DFT results

compound  space group  functional  enthalpy of formation [eV atom⁻¹]  experimental value
Cr3N2  I4/mmm  r²SCAN+rVV10  -0.66  -
BaTaAg  No. 11  r2SCAN  -0.09  -
CoAlO₃  No. 148  r2SCAN  -2.27  -
ScSi₂O₆  No. 2  r2SCAN  -2.98  -
SiO₂ (silica)  No. 40  r2SCAN  -3.01  SiO2 (P3221): formation enthalpy = -910.6 kJ/mol (298.15 K, CODATA key value)
Be3N2  R-3m  r2SCAN  -1.04  Be3N2 (Ia-3): formation enthalpy = -134.7 kcal/mol (298 K)
GaSnNO4  Pmn21  r²SCAN+rVV10  -1.60  -
Mg₂CrBi  No. 63  r²SCAN+rVV10  -0.12  -
TlYNbO₂  No. 143  r2SCAN  -2.23  -
La₂Mo₂Te₅  No. 12  r²SCAN+rVV10  -1.12  -
NaBaInP₂  No. 119  HSEsol  -0.66  -
Ba2PtSiO6  P21  r2SCAN  -2.37  -
V₃FeCoPd₂Zn  No. 99  r2SCAN  -0.22  -
ZnBe₂Te₃  No. 36  r²SCAN+rVV10  -0.48  -
Cs₁₂GaGe₄NbS₁₈  No. 8  r²SCAN+rVV10  -1.22  -
FeTaO₄ (iron(III) tantalate)  No. 26  r2SCAN  -2.37  -
Cu₉Ge  No. 2  r2SCAN  0.00  -
W₂Mo₂Mn  No. 129  r2SCAN  0.11  -
La₂NiSnS₆  No. 14  r²SCAN+rVV10  -1.50  -
IrTeF₇  No. 2  r²SCAN+rVV10  -1.91  -
LuFe₂CrO₆  No. 1  r²SCAN+U  -2.41  -
Cu₂ZnO₄  No. 13  r2SCAN  -0.81  -
Sc₃AlN₄  No. 186  r2SCAN  -1.89  -
PdScTe3  Cm  r²SCAN+rVV10  -0.88  -